Q: What does B3LYP give for c-boron monophosphide?
A: The theoretical band-gap energy is 2.7 eV.
In the lab, it shows a band gap of 2.0 eV (300 K).